DFT results

DFT-r2SCAN run on ScAs2S4I (space group P4/mmm, no. 123) finished: energy of formation = -0.6 eV per atom
AM05 run on yttrium sesquichloride (space group C2/m, no. 12), ε_biax = +1.2% in the (001) plane finished: theoretical band gap = 0.8 eV [lab value: Y2Cl3 (C2/m): optical gap 1.14 eV (at room temperature, from optical reflectance, on a pressed powder)]
DFT-PBEsol run on NbV3O8 (space group Cm, no. 8), FM spin arrangement finished: lattice constant a = 12.03 Å, lattice constant b = 3.775 Å, lattice constant c = 6.471 Å, density = 4.408 g/cm³, mean distance to the nearest neighbour = 1.844 Å, β of the conventional cell = 106.6 °
DFT-r2SCAN run on Li6BiAs (space group P4/mmm, no. 123) finished: hole mass (harmonic mean over directions) = 0.292 m_e, shear modulus (Hill average) = 28.63 GPa, Young's modulus (Hill average) = 67.34 GPa, elastic constant C11 = 89.82 GPa, elastic constant C12 = -11.87 GPa
SCAN run on WMo4As4P (space group Cm, no. 8) finished: theoretical band gap = 0.0 eV
DFT-r2SCAN run on TiPt3Se8 (space group C2/m, no. 12) (remark: doubtful: it includes the strain energy of another functional's geometry) finished: energy of formation = -0.6 eV per atom
DFT-PBEsol run on AlNbO4 (space group P21/c) finished: lowest optical phonon at the zone centre (negative if imaginary) = -264.4 cm⁻¹
r2SCAN+D3(BJ) run on TiWO5 (space group I4mm, no. 107) finished: energy of formation = -2.5 eV per atom
DFT (LDA) run on BaSrRu2O6 (space group Amm2, no. 38), ε_biax = +1% in the (010) plane finished: theoretical band gap = 0.0 eV
RPBE run on CsCl-type CaHg (space group Pm-3m) finished: volume = 29 Å³ per atom
GLLB-SC run on CaZnSeTe (space group R3m, no. 160) finished: theoretical band gap = 2.6 eV
DFT-PBE run on Al2PAs (space group P-4m2, no. 115) finished: static permittivity = 11
optB88-vdW run on Sn2GeSeTe2 (space group P-3m1), +3.6% shear strain between [0001] and [1-100] (remark: doubtful: so small a gap may close between the k-points) finished: theoretical band gap = 0.1 eV
GW (G₀W₀@PBE) run on cubic BaTiO3 (space group Pm-3m) finished: theoretical band gap = 3.0 eV [lab value: band gap 3.41 eV (thermal gap from high-temperature equilibrium conductivity (above 600 C), conductivity minimum vs PO2)]
SevenNet-l3i5 (machine-learned potential) run on lithium vanadium disulfide (space group C2/m, no. 12) finished: volume = 15 Å³ per atom [lab value: LiVS2 (P-3m1): volume 15.19 Å³/atom (diffraction)]
PET-OMAD-S (machine-learned potential) run on Nb2WMoSi8 (space group Cmm2, no. 35) finished: lowest optical phonon at the zone centre (negative if imaginary) = 120.9 cm⁻¹
DFT-PBEsol run on BaSrHf2O6 (space group P4/mmm, no. 123), ε_biax = +1.6% in the (110) plane finished: theoretical band gap = 3.5 eV
SevenNet-0 (machine-learned potential) run on Sr2InNbO6 (space group P4/mmm, no. 123) finished: volume = 14 Å³ per atom [lab value: Sr2InNbO6 (P21/c): volume 13.35 Å³/atom (diffraction)]
PET-OMat-S (machine-learned potential) run on Cd2CrGe2 (space group Imm2) finished: lowest optical phonon at the zone centre (negative if imaginary) = -29.92 cm⁻¹
DFT-HSE06 run on NaSi2N3 (space group Cmc2_1, no. 36), uniaxial [010] strain of -2.4% finished: theoretical band gap = 5.8 eV
DFT-PBEsol run on Ga3Al2P2Sb3 (space group Imm2, no. 44) finished: volume = 25 Å³ per atom
PBE+D3(BJ) run on W2Mo2S5Te3 (space group Cm, no. 8), ε_biax = +0.75% in the (010) plane (remark: doubtful) finished: mean electron mass = 0.66 electron masses
DFT-PBE run on Mg3ZnO4 (space group Pm-3m, no. 221), ε_biax = -0.8% in the (001) plane finished: energy relative to the unstrained cell = 1.226 meV/atom, mean in-plane stress, positive in tension = -2.363 GPa
Stillinger-Weber (force field) run on CdHgTe2 (space group P3m1, no. 156) finished: elastic constant C44 = 15.42 GPa, Poisson's ratio (Hill average) = 0.322, longitudinal speed of sound in a polycrystal = 3.059 km/s, transverse speed of sound in a polycrystal = 1.566 km/s, elastic Debye temperature = 161.5 K
DFT-PBEsol run on NbMoRuCo (space group Pmmm, no. 47), ε_biax = -1% in the (100) plane finished: lattice constant a = 3.743 Å, lattice constant b = 3.818 Å, lattice constant c = 3.879 Å, density = 10.45 g/cm³, mean distance to the nearest neighbour = 2.673 Å, shortest distance from Co to its first shell of neighbours = 2.673 Å
GW (G₀W₀@PBE) run on 2H-SnS2 (space group P-3m1), +0.5% biaxial strain in the (0001) plane finished: theoretical smallest direct gap = 2.412 eV [lab value: unstrained SnS2 (P-3m1): smallest direct gap 2.88 eV (optical measurement)]
DFT-PBEsol run on Li3Co2AuO6 (space group C2/m, no. 12) (remark: doubtful) finished: density of states within about 0.4 eV of the Fermi level = 0.501 states/eV per atom
DFT-PBE run on Y10Ge3Si3 (space group P-62m, no. 189) finished: volume = 25 Å³ per atom
PBE+D3(BJ) run on SnGeP2 (space group R3m, no. 160) finished: elastic constant C11 = 94.22 GPa, elastic constant C12 = 18.93 GPa, elastic constant C13 = 3.35 GPa, elastic constant C33 = 31.89 GPa, elastic constant C44 = -8.03 GPa
SevenNet-0 (machine-learned potential) run on AuCuSn8 (space group C222, no. 21), uniaxial [010] strain of -1% finished: volume = 25 Å³ per atom
DFT-PBEsol run on Cu4NH (space group P-43m, no. 215) finished: lattice constant a = 3.992 Å, density = 7.025 g/cm³, mean distance to the nearest neighbour = 1.656 Å, shortest distance from N to its first shell of neighbours = 1.838 Å, longest distance from N to its first shell of neighbours = 1.838 Å
DFT (LDA) run on ZrMo2ReS8 (space group P3m1, no. 156) (remark: doubtful) finished: density of states within about 0.4 eV of the Fermi level = 0.294 states/eV per atom, spin polarisation near the Fermi level = 4.05 %